| crystal | space group | case | measured | functional | atomic volume [Å3/atom] |
|---|---|---|---|---|---|
| In3Al2Sb2As3 | Imm2, orthorhombic | +3% biaxial strain in the (010) plane | - | PBEsol | 29.6 |
| Ga2B3N5 | Cm, monoclinic | +1.5% biaxial strain in the (010) plane | - | PET-MAD-S 1.6 (machine-learned potential) | 8.0 |
| W2SnS5Te | Cm, monoclinic | - | - | rev-vdW-DF2 | 21.4 |
| Ta3W3Ti2 | Immm, orthorhombic | at 4 GPa | - | r2SCAN | 16.5 |
| Ta4Nb4Mo | I4/mmm, tetragonal | - | - | PBEsol | 17.3 |
| cobalt monoboride | Pnma, orthorhombic | - | volume 7.86 Å³/atom (diffraction) | PET-MAD-S 1.6 (machine-learned potential) | 7.5 |
| C14H10P2 | P2_1/c, monoclinic | - | - | PBEsol+D3 | 10.1 |
| NiPb4 | P3_121, trigonal | - | - | HSE06 | 25.8 |
| InGaBi2 | C2/m, monoclinic | +0.8% biaxial strain in the (001) plane | - | PET-MAD-S 1.6 (machine-learned potential) | 28.5 |
| NiAs-type PtSn | - | - | volume 19.78 Å³/atom (diffraction) | PBEsol | 20.0 |
| SrLa2RuO6 | R-3 | - | - | r2SCAN | 14.8 |
| LiSr2AgP2 | Amm2, orthorhombic | - | - | r2SCAN | 22.8 |